{"formula": "In3AlP2Sb2", "sg": "P3m1, No. 156", "case": "biaxially strained by +0.5% in the (10-10) plane", "xc": "r2SCAN", "lattice constant c [Å]": 14.38, "calculated density [g/cc]": 4.851, "average nearest-neighbor distance ⟨dNN⟩ [Å]": 2.594, "shortest bond length from In to its first coordination sphere [Å]": 2.572, "distance from In to its farthest first-shell neighbor [Å]": 2.843, "lattice strain perpendicular to the (10-10) planes [%]": -0.469}
{"formula": "Hf3PdNi2", "sg": "P4/mmm", "xc": "r2SCAN", "remark": "doubtful", "lattice constant c [Å]": 9.776}
{"formula": "Au2CdSiS2Se2", "sg": "Fmm2, No. 42", "xc": "PBEsol", "remark": "doubtful", "lattice constant c [Å]": 11.22}
{"formula": "CaPd2SiP", "sg": "I4mm", "case": "-0.5% uniaxial strain along [100]", "xc": "r2SCAN", "lattice constant c [Å]": 9.931, "calculated density [g/cc]": 6.121, "average nearest-neighbor distance ⟨dNN⟩ [Å]": 2.489, "shortest bond length from Si to its first coordination sphere [Å]": 2.233, "distance from Si to its farthest first-shell neighbor [Å]": 2.443, "average transverse strain [%]": 0.136}
{"formula": "Ta2WCo9", "sg": "R3m", "case": "+1% biaxial strain in the (10-10) plane", "xc": "r2SCAN", "lattice constant c [Å]": 18.69, "calculated density [g/cc]": 12.77, "average nearest-neighbor distance ⟨dNN⟩ [Å]": 2.462, "shortest bond length from Ta to its first coordination sphere [Å]": 2.536, "distance from Ta to its farthest first-shell neighbor [Å]": 2.614, "lattice strain perpendicular to the (10-10) planes [%]": -0.711}
{"formula": "CrAu6In", "sg": "P4/mmm", "case": "spins alternating (100) planes", "xc": "r2SCAN", "lattice constant c [Å]": 8.314, "calculated density [g/cc]": 15.73, "average nearest-neighbor distance ⟨dNN⟩ [Å]": 2.876}
{"formula": "SrO4", "sg": "P2/m, No. 10", "xc": "r2SCAN", "remark": "doubtful", "lattice constant c [Å]": 6.151}
{"formula": "NiPbH6", "sg": "R-3m", "case": "+1.2% biaxial strain in the (10-10) plane", "xc": "HSE06", "lattice constant c [Å]": 11.97, "calculated density [g/cc]": 6.091, "average nearest-neighbor distance ⟨dNN⟩ [Å]": 1.626, "shortest bond length from Ni to its first coordination sphere [Å]": 1.489, "distance from Ni to its farthest first-shell neighbor [Å]": 1.490, "lattice strain perpendicular to the (10-10) planes [%]": -0.836}
{"formula": "YPd5Al4", "sg": "P4/mmm", "case": "+0.75% uniaxial strain along [100]", "xc": "r2SCAN", "lattice constant c [Å]": 15.96, "calculated density [g/cc]": 7.813, "average nearest-neighbor distance ⟨dNN⟩ [Å]": 2.668, "shortest bond length from Pd to its first coordination sphere [Å]": 2.604, "distance from Pd to its farthest first-shell neighbor [Å]": 3.132}
{"formula": "Ga4Al3P6As", "sg": "R3m, No. 160", "case": "biaxially strained by -1% in the (10-10) plane", "xc": "r2SCAN", "lattice constant c [Å]": 65.89, "calculated density [g/cc]": 3.611, "average nearest-neighbor distance ⟨dNN⟩ [Å]": 2.352, "shortest bond length from As to its first coordination sphere [Å]": 2.395, "distance from As to its farthest first-shell neighbor [Å]": 2.431, "lattice strain perpendicular to the (10-10) planes [%]": 0.603}
{"formula": "B7N4P3", "sg": "I-4m2", "case": "+1% uniaxial strain along [100]", "xc": "HSE06", "lattice constant c [Å]": 27.92, "calculated density [g/cc]": 3.292, "average nearest-neighbor distance ⟨dNN⟩ [Å]": 1.723, "shortest bond length from B to its first coordination sphere [Å]": 1.648, "distance from B to its farthest first-shell neighbor [Å]": 1.854, "average transverse strain [%]": -0.139}
{"formula": "SNF", "sg": "P-421c, No. 114", "case": "under 2 GPa pressure", "xc": "r2SCAN+D3(BJ)", "remark": "doubtful: two programs disagree under rev-vdW-DF2", "lattice constant c [Å]": 3.979, "volume change [%]": -7.852, "experimental value": "SNF (P-421c) at ambient pressure: a = 9.193, c = 4.299 Å (single crystal, X-ray diffraction)"}
{"formula": "RbErS2", "sg": "R-3m, No. 166", "case": "[1-100] axis strained uniaxially by -2%", "xc": "PBEsol", "lattice constant c [Å]": 22.60, "calculated density [g/cc]": 5.055, "average nearest-neighbor distance ⟨dNN⟩ [Å]": 2.849, "shortest bond length from Rb to its first coordination sphere [Å]": 3.271, "distance from Rb to its farthest first-shell neighbor [Å]": 3.279, "average transverse strain [%]": 0.622, "experimental value": "unstrained RbErS2 (R-3m): a = 4.026, c = 22.802 Å"}
{"formula": "Sr2Ag2PSb", "sg": "P-6m2", "case": "+1.5% biaxial strain in the (10-10) plane", "xc": "PBEsol", "lattice constant c [Å]": 8.480, "calculated density [g/cc]": 5.877, "average nearest-neighbor distance ⟨dNN⟩ [Å]": 2.842, "shortest bond length from Sr to its first coordination sphere [Å]": 3.276, "distance from Sr to its farthest first-shell neighbor [Å]": 3.478, "lattice strain perpendicular to the (10-10) planes [%]": -0.949}
{"formula": "TiAu4", "sg": "I4/m", "case": "+1.5% uniaxial strain along [100]", "xc": "r2SCAN", "lattice constant c [Å]": 3.931, "calculated density [g/cc]": 16.32, "average nearest-neighbor distance ⟨dNN⟩ [Å]": 2.803, "shortest bond length from Ti to its first coordination sphere [Å]": 2.831, "distance from Ti to its farthest first-shell neighbor [Å]": 2.950, "experimental value": "unstrained TiAu4 (D1a, I4/m): a = 6.46, c = 3.975 Å"}
{"formula": "Ga5H9", "sg": "I4mm, No. 107", "case": "under 2 GPa pressure", "xc": "HSE06+D3", "remark": "doubtful: two programs disagree under rev-vdW-DF2", "lattice constant c [Å]": 5.692}
{"formula": "Sr4Zn", "sg": "I4/mmm, No. 139", "case": "biaxially strained by +2.4% in the (100) plane", "xc": "r2SCAN", "lattice constant c [Å]": 27.96, "calculated density [g/cc]": 2.963, "average nearest-neighbor distance ⟨dNN⟩ [Å]": 3.674, "shortest bond length from Zn to its first coordination sphere [Å]": 3.439, "distance from Zn to its farthest first-shell neighbor [Å]": 3.439, "lattice strain perpendicular to the (100) planes [%]": -0.438}
{"formula": "chalcopyrite-type CuPN2", "case": "biaxially strained by +0.8% in the (100) plane", "xc": "HSE06", "lattice constant c [Å]": 7.680, "calculated density [g/cc]": 5.271, "average nearest-neighbor distance ⟨dNN⟩ [Å]": 1.761, "shortest bond length from N to its first coordination sphere [Å]": 1.639, "distance from N to its farthest first-shell neighbor [Å]": 1.642, "lattice strain perpendicular to the (100) planes [%]": -0.763, "experimental value": "unstrained CuPN2 (I-42d): a = 4.503, c = 7.616 Å (powder X-ray diffraction)"}
{"formula": "Pd8SeS", "sg": "P-4, No. 81", "case": "[100] axis strained uniaxially by +0.8%", "xc": "r2SCAN", "lattice constant c [Å]": 5.638, "calculated density [g/cc]": 10.36, "average nearest-neighbor distance ⟨dNN⟩ [Å]": 2.411, "shortest bond length from Se to its first coordination sphere [Å]": 2.458, "distance from Se to its farthest first-shell neighbor [Å]": 2.540, "average transverse strain [%]": -0.291}
{"formula": "ZnS", "sg": "P3m1", "case": "+2% biaxial strain in the (10-10) plane", "xc": "r2SCAN", "lattice constant c [Å]": 31.74, "calculated density [g/cc]": 4.042, "average nearest-neighbor distance ⟨dNN⟩ [Å]": 2.340, "shortest bond length from S to its first coordination sphere [Å]": 2.339, "distance from S to its farthest first-shell neighbor [Å]": 2.365, "lattice strain perpendicular to the (10-10) planes [%]": -1.590, "experimental value": "unstrained ZnS (α, P63mc): density 3.98 g/cm³ (300 K)"}
{"formula": "CsGeO6I", "sg": "P312, No. 149", "xc": "r2SCAN", "lattice constant c [Å]": 6.870, "calculated density [g/cc]": 4.704}
{"formula": "CsNa2SbSe4", "sg": "I-42m", "case": "+1.6% uniaxial strain along [100]", "xc": "HSE06", "lattice constant c [Å]": 9.254, "calculated density [g/cc]": 3.705, "average nearest-neighbor distance ⟨dNN⟩ [Å]": 2.748, "shortest bond length from Se to its first coordination sphere [Å]": 2.479, "distance from Se to its farthest first-shell neighbor [Å]": 2.479, "average transverse strain [%]": -0.529}
{"formula": "TaC", "sg": "P-62m, No. 189", "case": "biaxially strained by -3% in the (10-10) plane", "xc": "r2SCAN", "lattice constant c [Å]": 2.911, "calculated density [g/cc]": 13.41, "average nearest-neighbor distance ⟨dNN⟩ [Å]": 2.140, "shortest bond length from C to its first coordination sphere [Å]": 2.117, "distance from C to its farthest first-shell neighbor [Å]": 2.216, "lattice strain perpendicular to the (10-10) planes [%]": 4.323, "experimental value": "unstrained TaC (face-centred cubic, Fm-3m): density 14.3 g/cm³"}
{"formula": "Sn2ZrSeTe5", "sg": "P3m1, No. 156", "xc": "r2SCAN+D3(BJ)", "remark": "doubtful", "lattice constant c [Å]": 19.92}